DFT results

Crystal; Space group; measured; Theory; Electron effective mass [m_0]
tetragonal SrPb3F8 (strontium lead fluoride); I4/mmm; -; r²SCAN; 1.70
RaGa2As2O7; R32; -; r²SCAN; 2.30
trigonal Au3 C6 K1 N6 Ni1; P312; -; r²SCAN; 0.38
Ca2MgN2; P21/c; -; r²SCAN; 0.31
monoclinic Sr11Os4O24 (strontium osmium oxide); C2/c; -; r²SCAN; 9.40
RaCo2(AsO4)2; R-3; -; r2SCAN+U; 0.40
S2O6I2F2; P212121; -; r2SCAN+rVV10; 6.70
triclinic Mg2TcN3 (magnesium technetium nitride); P-1; -; r²SCAN; 2.50
tetragonal Ba2TaVO6 (barium tantalum vanadium oxide); I4/mmm; -; r2SCAN+U; 0.72
triclinic Au1 H1 O2; P-1; -; r²SCAN; 1.10
cubic copper(I) chloride (CuCl); Pa-3; CuCl (F-43m): electron mass = 0.5 m_e (quoted handbook value); r²SCAN; 0.29
orthorhombic NaMg2InF8 (sodium magnesium indium fluoride); Cmmm; -; r²SCAN; 0.67
orthorhombic Fr2MnS2 (francium manganese sulfide); Ibam; -; r2SCAN+rVV10; 0.30
orthorhombic chromium(III) fluoride (CrF3); Pnma; -; r2SCAN+U; 1.70
orthorhombic Am1 Be2 O7 Si2; Pmn21; -; r²SCAN; 0.43
triclinic Bi4CoFe3O12 (bismuth cobalt iron oxide); P1; -; r2SCAN+U; 16.00